TaN, (11-20) thin film, around 7 angstroms thick, outermost tantalum swapped out for molybdenum by LDA → DOS within ~0.2 eV of EF 0.652 states/eV per atom, highest spin moment of any atom 0.000 Bohr magnetons
SnSTe (space group Pm), sheet, 2 layers by PBE+D3(BJ) → cleaving energy 0.37 J/m²
Cd4TeSe3 (space group P-43m) by r2SCAN → max. Γ phonon freq. (computed cell) 173.2 cm⁻¹, alloy formation enthalpy from the F-43m parent compounds CdTe and CdSe 11.71 meV atom⁻¹
HfTiSn2S8 (space group P3m1), Ga substituting for Sn (site 1 of 2), 1 out of 6 by LDA (remark: doubtful) → total spin moment per cell 0.000 Bohr magnetons, highest spin moment of any atom 0.000 Bohr magnetons
GeSiO4 (space group P-42_1m) by PBEsol → lattice parameter a 4.309 Å, c-axis length 5.576 Å
LuF3 (space group P-3c1) by PET-MAD-S 1.6+D3(BJ) (machine-learned potential) → volume 10.8 Å3/atom
TiVO4 (space group Pc) by PET-OMat-S (machine-learned potential) → volume 10.6 Å3/atom
S (space group Pm-3m) by PBE → volume 17.3 Å3/atom [measured: S (Fddd): volume = 25.32 Å³/atom (diffraction)]